DFT results

Bi4Mg4SrYb [No. 12]; PBEsol (remark: 4f levels left out); harmonic average of the effective mass of holes over crystal directions 0.083 m_e
Si4VW [No. 65], uniaxial strain ε = -0.5% along [100]; r2SCAN; d_max from V to its first coordination shell 2.588 Å; mean strain normal to the load axis 0.059 %
O3P2Y4 [No. 187]; PBEsol; cell volume per atom 17.8 Å³/atom
MoS2, sheet, +3% uniaxial strain along a shortest lattice vector, other dimensions held; GFN1-xTB (tight binding) (remark: without LO-TO splitting); highest optical phonon frequency at Γ 400 cm⁻¹
Co2IrPd2Si5 [No. 99], at 9 gigapascals; MACE-MPA-0 (machine-learned potential) (remark: doubtful: it relaxed to a cell whose proportions differ from the given one's by over 8%); cell volume per atom 12.1 Å³/atom
As3Cd2I [No. 15], +3% biaxial strain parallel to (001); PET-OMat-S (machine-learned potential); E_strain 10.50 meV per atom; average in-plane normal stress (+ tensile, − compressive) 1.880 GPa
CoNa2O4Sn [No. 12]; r2SCAN (remark: doubtful); harmonic average of the effective mass of holes over crystal directions 6.787 m_e
Cd4HgTe6Zn [No. 6]; r2SCAN; electron band mass 0.07 m_e
AlCu2GaTe4 [No. 82]; LDA; electron band mass 0.05 m_e
BiRbTe2 [No. 194]; PBE (remark: doubtful: it includes the strain energy of another functional's geometry); E_form -0.60 eV/atom
BaO6PbZr2 [No. 8]; r2SCAN; calculated band gap 3.93 eV
Ru6Ta5Ti [No. 10], at 12 gigapascals; LDA (VWN); electronic DOS in a window of about ±0.4 eV centered on the Fermi energy 0.596 states/eV per atom
SeZn [No. 129]; r2SCAN+D3(BJ) (remark: doubtful: it includes the strain energy of another functional's geometry); E − E_ZB 199.2 meV per atom
BN2Sc [No. 160]; PET-MAD-S 1.6 (machine-learned potential) (remark: without LO-TO splitting); highest optical phonon frequency at Γ 1029 cm⁻¹
Na [C2/m]; PBEsol; electronic DOS in a window of about ±0.2 eV centered on the Fermi energy 0.475 states/eV per atom; ⟨v_F⟩ 9.973 10⁵ m/s; direction-averaged Drude plasma frequency 6.034 eV; product of resistivity and electron mean free path, averaged over directions 13.95 10⁻¹⁶ Ω m²; energy relative to bcc -3.10 meV per atom; vs experiment: Na (bcc, Im-3m): plasma energy = 5.71 eV (optical)
Lu2TaNbO8 [P2], +2.4% biaxial strain in the (010) plane; PBE; cell volume per atom 12.4 Å³/atom
ordered MoGe0.5Si1.5 [No. 38]; LAK; calculated band gap 0.00 eV
Mo6NiRu [No. 200], -4.5% [001] uniaxial strain, lateral dimensions fixed; PET-OMat-S (machine-learned potential); E_strain 47.11 meV per atom; tension-positive uniaxial stress -24.65 GPa
Ba3Mo2O7 [No. 139], -1% biaxial strain parallel to (110); PET-OMAD-S (machine-learned potential); E_strain 2.185 meV per atom; average in-plane normal stress (+ tensile, − compressive) -2.475 GPa
wurtzite AsIn [No. 186], +1% biaxial strain parallel to (11-20); LDA; frequency of the lowest Γ-point optical mode (negative values denote imaginary frequencies) 40.19 cm⁻¹
wurtzite MgO [P63mc], +2.25% biaxial strain in the (0001) plane; PBE; static dielectric constant 6.7; vs experiment: unstrained MgO (phase not stated): static permittivity = 9.65 (298 K, 10 kHz to 1 MHz)
K2O3Zr [No. 62]; r2SCAN; lattice constant a 5.885 Å; lattice parameter b 10.46 Å; lattice parameter c 6.960 Å; density ρ 3.372 g/cm³; average distance from each atom to its closest neighbor 2.219 Å; minimum distance from O to its nearest neighbors 1.909 Å; vs experiment: a = 5.93, b = 10.48, c = 7.03 Å (diffraction, on the paper's own axes), density = 3.3 g/cm³ (single crystal, X-ray density, X-ray diffraction)
GaSe, 2D sheet; PBE; in-plane ⟨Y_2D⟩ 65.93 N/m
AlB3N4 [No. 44], at 4 gigapascals; r2SCAN; electron band mass 0.54 m_e